With r2SCAN meta-GGA, we obtain for Y7Pd2Se2(0 1 0) (Imm2) (15.2 Å film) a mean nearest-neighbour (NN) spacing of 2.865 Å, a slab thickness between the outermost nuclei of 13.71 Å and a separation of the closest pair of atoms of 2.718 Å. With r2SCAN+rVV10, we obtain for TiTaW2(0 1 0) (Imm2) (6.8 Å film) a workfunction of 4.9 eV. Calculations on BaRh4Sn6(0 0 1) (I-42m) (14.4 Å film) with DFT (PBEsol) yield a workfunction of 4.2 eV. Calculations on the (110) surface of Ag2CuAl4 (Imm2) (11.3 Å film) with DFT (PBEsol) yield a specific surface energy of 0.8 J m⁻². Calculations on a neutral P-on-Ga antisite (site 2 of 3) in InGa3PAs3 (R3m) (32-atom cell, from the pure elements) with DFT-LDA (remark: doubtful: it includes the strain energy of another functional's geometry) yield a defect formation energy of 2.1 eV. With r2SCAN+D3(BJ)-ATM, we obtain for the neutral Va(Te) defect in NbTeBr3 (P2/c) (40-atom cell, from the pure elements) (remark: doubtful: it includes the strain energy of another functional's geometry) a defect formation energy of 0.7 eV. Calculations on Cu3VS3Se (R3m) with HSE06 hybrid DFT yield a calculated largest eigenvalue gap in the neighborhood of the Fermi level of 1.912 eV and a calculated gap between the highest occupied and lowest unoccupied levels of 1.912 eV. Calculations on Y2InN(0 0 1) (Cmcm) (12.0 Å film) with DFT-LDA yield a workfunction of 3.0 eV. Calculations on the (311) surface of YbAl3 (Pm-3m) (7.6 Å film) with MS-B86bl (remark: doubtful: it includes the strain energy of another functional's geometry) yield a specific surface energy of 0.9 J m⁻². Calculations on the Ag(Mn) defect (next to 4 Co and 4 Mn) in Mn2CoAl (F-43m) (1 in 16) with r2SCAN+rVV10 (remark: doubtful: the run may have ended in a false, metastable or unconverged electronic or spin state) yield an energy of substitution of 1.4 eV. Calculations on the neutral Va(Al) defect (site 3 of 3) in ordered Ga0.625Al0.375As0.5Sb0.5 (Cm) (32-atom cell) with r2SCAN meta-GGA yield a mean radial shift ⟨Δr⟩ of the defect's first neighbours (negative if inward) of -0.156 Å and a maximum change in position of a host atom of 0.334 Å. With DFT (PBEsol), we obtain for Co3Ni(1 1 1) (Pm-3m) (10.0 Å film) a specific surface energy of 2.5 J m⁻². As measured, Zr0.5Ti0.5Te2 (P2/m) has c = 6.55 Å (X-ray diffraction, on the paper's own axes). With r2SCAN+rVV10, we obtain for ordered Zr0.5Ti0.5Te2 (P2/m) a cell parameter a of 6.647 Å, a b lattice parameter of 3.892 Å and a length of lattice vector c of 6.751 Å. Calculations on Nb5Mo4Fe (P4/mmm) with DFT (PBEsol) yield a wavenumber of the lowest-lying optical phonon at the Brillouin zone centre (negative if imaginary) of 50.19 cm-1. Calculations on Zr2TiAl(1 1 0) (Fm-3m) (7.2 Å film) with r2SCAN meta-GGA yield a magnetic moment per atom of 0.8 μ_B/atom. Calculations on the neutral Te(Cd) defect in CdIn2SeTe3 (P1) (35-atom cell) with r2SCAN meta-GGA yield a mean radial shift ⟨Δr⟩ of the defect's first neighbours (negative if inward) of 0.233 Å and a maximum change in position of a host atom of 0.427 Å. With r2SCAN meta-GGA, we obtain for Sc2ZrZn(1 1 0) (P4/mmm) (9.0 Å film) a workfunction of 3.4 eV. With mBEEF, we obtain for BaWN3(1 1 0) (C2/m) (14.9 Å film) an E_vac − E_VBM of 2.7 eV. Calculations on Si substituting for As in Ca2ZnNAs (P4/mmm) (1 in 6) with BEEF-vdW (remark: doubtful: it includes the strain energy of another functional's geometry) yield an energy of substitution of 2.0 eV. Calculations on ordered Ga0.8Al0.2As0.2Sb0.8(0 1 0) (Cm) (8.5 Å film) with DFT-LDA yield an electron affinity (EA) of 4.0 eV. Calculations on TlMnSbI6(11-20) (P312) (11.3 Å film) with HISS yield a calculated VBM–CBM gap of 3.0 eV. With DFT (PBEsol), we obtain for a neutral Zn vacancy (site 1 of 2) in MgCdZn6Se8 (P-4m2) (32-atom cell, from the pure elements) a defect formation energy of 3.3 eV. With DFT (PBEsol), we obtain for a (010) film of Au4CuGa (about 11 Å thick ({001} on the underlying tetragonal axes), with Ag for the outermost Au) a calculated VBM–CBM gap of 0.0 eV. Calculations on BaAl2S4(1 0 0) (P4/nbm) (7.7 Å film) with HSE06 hybrid DFT yield a mean nearest-neighbour (NN) spacing of 2.388 Å, a slab thickness between the outermost nuclei of 6.364 Å and a separation of the closest pair of atoms of 2.239 Å.